{"compound": "L12 VCo3", "system": "+2% isotropic strain within the (111) plane", "method": "SOGGA", "volume [Å3/atom]": 10.6, "observed": "unstrained VCo3 (P6/mmm): volume = 11.21 Å³/atom (diffraction)"}
{"compound": "Y2Fe8SiGe", "space_group": "#71", "method": "PET-OMat-S (machine-learned potential)", "volume [Å3/atom]": 14.3}
{"compound": "Al4N2AsBi", "space_group": "P3m1", "system": "at 10 GPa", "method": "MACE-MPA-0 (machine-learned potential)", "volume [Å3/atom]": 15.5}
{"compound": "MgLa2Cu3Al4", "space_group": "#115", "method": "DFT-PBEsol", "volume [Å3/atom]": 19.4}
{"compound": "AlMoIrRh", "space_group": "#47", "method": "DFT-r2SCAN", "volume [Å3/atom]": 14.4}
{"compound": "Pd10AlGaAs2", "space_group": "I4/mmm", "method": "DFT-HSE06", "volume [Å3/atom]": 15.3}
{"compound": "BiVO4", "space_group": "#63", "method": "optPBE-vdW", "volume [Å3/atom]": 16.5, "observed": "BiVO4 (Pbcn): volume = 13.44 Å³/atom (diffraction)"}
{"compound": "SrRhNiBiSb", "space_group": "#129", "method": "DFT-r2SCAN", "volume [Å3/atom]": 22.2}
{"compound": "Ca3Y", "space_group": "#65", "system": "external pressure of 4 GPa", "method": "GAM", "volume [Å3/atom]": 33.9}
{"compound": "C4F6", "space_group": "#166", "system": "external pressure of 3 GPa", "method": "DFT (LDA)", "volume [Å3/atom]": 10.4}
{"compound": "In3GaNAs3", "space_group": "R3m", "system": "at 2 GPa", "method": "DFT-PBEsol", "volume [Å3/atom]": 23.2}
{"compound": "TaW3Cu2", "space_group": "#65", "system": "uniaxial strain ∥ [010]: +1.5%", "method": "DFT-HSE06", "volume [Å3/atom]": 15.1}
{"compound": "W2Co2Ni3", "space_group": "#65", "system": "spin-parallel state", "method": "DFT-r2SCAN", "remark": "doubtful", "volume [Å3/atom]": 12.3}
{"compound": "Ni3Cu2Al", "space_group": "#12", "method": "EAM (force field)", "remark": "doubtful", "volume [Å3/atom]": 12.5}
{"compound": "In5N2As3", "space_group": "Imm2", "method": "DFT-r2SCAN", "volume [Å3/atom]": 22.4}
{"compound": "Zr2SiC", "space_group": "P63/mmc", "system": "-0.5% biaxial strain in the (0001) plane", "method": "DFT-r2SCAN", "volume [Å3/atom]": 16.1}
{"compound": "AgCuAl2S4", "space_group": "#121", "system": "external pressure of 10 GPa", "method": "DFT-PBEsol", "volume [Å3/atom]": 17.5}
{"compound": "BaSrHfS4", "space_group": "#11", "method": "PET-MAD-S 1.6 (machine-learned potential)", "volume [Å3/atom]": 28.9}
{"compound": "VCo7", "space_group": "P-6m2", "method": "r2SCAN+rVV10", "remark": "doubtful", "volume [Å3/atom]": 10.7}
{"compound": "YScTe", "space_group": "#129", "method": "DFT-r2SCAN", "volume [Å3/atom]": 25.1}
{"compound": "YAsO4", "space_group": "#141", "method": "DFT-HSE06", "volume [Å3/atom]": 10.7, "observed": "volume = 12.40 Å³/atom (diffraction)"}
{"compound": "Mn2C", "space_group": "Pnnm", "system": "spins parallel", "method": "DFT-r2SCAN", "remark": "doubtful", "volume [Å3/atom]": 10.6}
{"compound": "Cd2ZnS2Te", "space_group": "#156", "system": "uniaxial strain ∥ [1-100]: +0.75%", "method": "DFT (LDA)", "volume [Å3/atom]": 24.6}
{"compound": "SiGe", "space_group": "P3m1", "method": "PET-OMat-S (machine-learned potential)", "volume [Å3/atom]": 21.9}